Simulation summary

| crystal | symmetry | system | theory | remark | result | lab value |
|---|---|---|---|---|---|---|
| Mn2IrPt | C2/m | - | PBEsol | not the ground state | density of states within about 0.4 eV of the Fermi level 1.129 states/eV per atom; spin polarisation near the Fermi level 25.29 %; largest spin moment on one atom 1.555 μB | - |
| monoclinic Ga$_{3}$In$_{3}$Te$_{5}$Se | No. 6 | - | TPSS | doubtful: it includes the strain energy of another functional's geometry | energy of formation -0.26 eV per atom | - |
| GaAl3N4 | Cm | Ge substituting for Ga (site 1 of 2), 1 in 4 | LAK | doubtful: it includes the strain energy of another functional's geometry | substitution energy 3.60 eV | - |
| ordered GeSe$_{0.5}$S$_{0.5}$ | - | 2D slab | PBEsol | - | theoretical band gap 1.24 eV | - |
| Y2GeSiO7 | Cm | neutral Y vacancy, 33-atom cell | PBEsol | - | net spin moment of the cell 3 μB; largest spin moment on one atom 0.417 μB | - |
| Nb2WVO8 | P2/m | Se substituting for O (next to 2 Nb and 1 W), 1 in 16 | LDA | - | lattice constant a 4.900 Å; lattice constant b 2.879 Å; lattice constant c 9.627 Å; mean distance from the doped site to its 3 nearest neighbours 2.405 Å; change in volume per atom 5.066 % | - |
| hexagonal ordered W$_{0.5}$Mo$_{0.5}$Se$_{2}$ | No. 187 | neutral W-on-Se antisite defect (next to 3 Mo), 24-atom cell, from the pure elements | r²SCAN+rVV10 | doubtful: it includes the strain energy of another functional's geometry | defect formation energy 6.23 eV | - |
| orthorhombic WNbB$_{2}$ | No. 38 | (010) slab, 9.6 Å film | LDA | - | surface energy 4.34 J/m² | - |
| tetragonal Zn$_{2}$AuNi$_{2}$Ti | No. 99 | (110) slab, 8.4 Å film | revPBE | - | net moment 0.00 μB per atom | - |
| cubic CdH$_{2}$ | No. 225 | (111) slab, 17.5 Å film | r2SCAN | doubtful: the cells may differ in a second way, such as a distortion that only some of them made, so their differences needn't come from the stated change | surface energy -0.62 J/m² | - |
| trigonal ordered MoS$_{0.25}$Se$_{1.75}$ | No. 156 | neutral Mo vacancy defect (site 2 of 4), 36-atom cell | r²SCAN+D3(BJ) | doubtful: the moment doesn't fit the electron count, so bands are partly filled on this k-mesh | net spin moment of the cell 0.625 μB; largest spin moment on one atom 0.078 μB | - |
| GeSi2N4 | Imma | neutral Si-on-Ge antisite, 28-atom cell, from the pure elements | PBEsol | - | defect formation energy -2.73 eV | - |
| nitratine (NaNO3) | R-3c | neutral N vacancy, 30-atom cell | PBE | - | theoretical widest gap near the Fermi level 1.178 eV; theoretical gap between filled and empty levels 1.178 eV | - |
| orthorhombic TiHfMgO$_{5}$ | No. 38 | - | r²SCANh | - | theoretical band gap 4.38 eV | - |
| Si (elemental silicon) | - | (111) slab, 12.6 Å film, hydrogen-capped | HSE06@PBE | - | electron affinity 3.50 eV | - |
| In5GaTe3Se3 | Cm | - | r²SCAN+D3(BJ) | - | volume 32.0 Å³ per atom | - |
| Ru (elemental ruthenium) | - | (0001) slab, 12.9 Å film | PBEsol | doubtful: it includes the strain energy of another functional's geometry | surface energy 3.08 J/m² | - |
| orthorhombic PtZrSi | No. 62 | (010) slab, 7.8 Å film | LDA | - | work function 4.68 eV | - |
| orthorhombic TiSiO$_{4}$ (titanium orthosilicate) | No. 31 | - | PBE | - | lattice constant a 2.835 Å; lattice constant b 8.992 Å; lattice constant c 4.429 Å; density 4.117 g/cm³; mean distance to the nearest neighbour 1.842 Å; shortest distance between two atoms 1.804 Å | - |
| kesterite-type copper zinc tin sulphide | - | neutral Cu vacancy defect (site 2 of 2), 32-atom cell, from the pure elements | PBEsol | - | defect formation energy 0.85 eV | - |
| LuCu5 | F-43m | Pt substituting for Cu (6-fold site), 1 in 20 | PBEsol | - | density of states within about 0.4 eV of the Fermi level 0.453 states/eV per atom | - |
| 2H-gallium monophosphide | - | (10$\bar{1}$0) slab, 6.7 Å film | HSE06@PBE | - | electron affinity 3.48 eV | GaP (F-43m): electron affinity = 3.8 eV |
| PaSb$_{2}$ (protactinium diantimonide) | - | (100)-oriented film, about 9 Å thick, with Pb for the outermost Sb | PBEsol | - | density of states within about 0.2 eV of the Fermi level 2.000 states/eV per atom; spin polarisation near the Fermi level 34.93 %; largest spin moment on one atom 0.777 μB | - |
| monoclinic ScLuGe$_{2}$O$_{7}$ | No. 5 | - | PBE | doubtful: it includes the strain energy of another functional's geometry | energy of formation -2.50 eV per atom | - |
| B2 CuSc | - | (110) slab, 9.2 Å film | optB86b-vdW | - | density of states within about 0.2 eV of the Fermi level 0.995 states/eV per atom | - |
| rhombohedral ordered AlAs$_{0.5}$Sb$_{0.5}$ | No. 160 | (11$\bar{2}$0) slab, 8.5 Å film | PBEsol+D3(BJ) | - | ionization potential 5.10 eV | - |
| ScNbIr6B | F-43m | Ta substituting for Nb, 1 in 4 | LDA | doubtful: it includes the strain energy of another functional's geometry | substitution energy -0.24 eV | - |
| MoB4 | Immm | neutral Mo vacancy, 25-atom cell, B-rich | PET-MAD-S 1.6 (machine-learned potential) | - | defect formation energy 3.88 eV | - |
| SnGeS$_{2}$Se$_{2}$ | - | Ga incorporated on the Ge sublattice in a sheet, 16.7% Ga | PBEsol | doubtful | work function 6.10 eV | - |
| orthorhombic VZrSi$_{2}$ | No. 31 | (100) slab, 5.5 Å film | PET-OMat-S (machine-learned potential) | - | surface energy 1.75 J/m² | - |
| orthorhombic CrTiHf$_{4}$N$_{6}$ | No. 65 | - | PBEsol | doubtful: it includes the strain energy of another functional's geometry | energy of mixing from Hf2TiN3 and Hf2CrN3 in the I4/mmm structure 3.934 meV/atom | - |
| AlB2N3 | Imm2 | (100) surface, 5.5 Å film | HSEsol | - | ionization potential 6.71 eV | - |